Pd2Au5AgHg in P1 | r²SCAN | a-axis length: 4.072 Å | unit-cell edge length b: 5.027 Å | c: 8.704 Å | density: 16.09 g/cc | mean nearest-neighbor separation: 2.848 Å
Ba3Nb2TiO9 in P-3m1 | r²SCAN | a-axis length: 5.752 Å | c: 7.047 Å | density: 6.495 g/cc | mean nearest-neighbor separation: 2.197 Å
Ni12AlP3 in P4/mmm, P = 12 GPa | r²SCAN | a-axis length: 3.417 Å | c: 13.66 Å | density: 8.576 g/cc | mean nearest-neighbor separation: 2.372 Å | shortest P nearest-neighbour distance: 2.335 Å | maximum first-shell P–neighbour separation r_max: 2.460 Å
alpha-CF4, biaxially strained by +1% in the (001) plane | HSE06+D3 | a-axis length: 8.604 Å | unit-cell edge length b: 4.346 Å | c: 8.383 Å | density: 2.151 g/cc | mean nearest-neighbor separation: 1.326 Å | shortest C nearest-neighbour distance: 1.325 Å [measured: CF4 (C2/c): a = 8.435, b = 4.32, c = 8.48 Å (diffraction, on the paper's own axes)]
PdNi5Te6Se2 in R3m, at 0.5 GPa | r²SCAN | a-axis length: 7.414 Å | c: 18.57 Å | density: 7.458 g/cc | mean nearest-neighbor separation: 2.461 Å | shortest Pd nearest-neighbour distance: 2.442 Å | maximum first-shell Pd–neighbour separation r_max: 2.571 Å
Au2AlGaO4 in R-3m | r²SCAN | a-axis length: 2.951 Å | c: 36.84 Å | density: 9.947 g/cc | mean nearest-neighbor separation: 1.995 Å
thiourea (CH4N2S) in Pnma | HSE06+D3 | a-axis length: 7.443 Å | unit-cell edge length b: 8.487 Å | c: 5.475 Å | density: 1.462 g/cc | mean nearest-neighbor separation: 1.139 Å [measured: a = 7.657, b = 8.588, c = 5.485 Å (diffraction, on the paper's own axes)]
gamma-MoC | r²SCAN | a-axis length: 2.911 Å | c: 2.818 Å | density: 8.671 g/cc | mean nearest-neighbor separation: 2.193 Å | shortest Mo nearest-neighbour distance: 2.193 Å | maximum first-shell Mo–neighbour separation r_max: 2.193 Å [measured: a = 2.898, c = 2.809 Å (γ, x-ray diffraction), density 8.7 g/cm³ (γ, hexagonal)]